Formula, Symmetry, Method, Atomic volume [A^3/atom], lab value
monoclinic TlPb₂Br₄Cl₃, "C2/m, no. 12", r2SCAN+rVV10, 29.0, -
tetragonal Ba₂Ru₂HgAs₂, "P4/mmm, no. 123", r2SCAN+rVV10, 25.1, -
monoclinic PtRhF₅, "P2/c, no. 13", DFT-r2SCAN, 13.2, -
WMo7N12, P1, DFT-r2SCAN, 10.0, -
Ag3RhCl6, R3, DFT-r2SCAN, 23.4, -
monoclinic Fe₃Pd₂CuSb₃, "Cm, no. 8", DFT-r2SCAN, 18.7, -
BaMo2As2, P4/mbm, DFT-r2SCAN, 21.9, -
SrCeCu2O4, C2/c, DFT-r2SCAN, 17.1, -
orthorhombic Ca₂SiO₄, "Pna2₁, no. 33", DFT-r2SCAN, 12.9, "Ca2SiO4 (P21/c): volume = 14.02 Å³/atom (298 K, diffraction)"
rhombohedral K₂Pd₃As, "R3̄m, no. 166", DFT-r2SCAN, 19.7, -
PbGe2O6, P-31m, r2SCAN+rVV10, 10.7, -
β-HfNI, -, rev-vdW-DF2, 20.6, -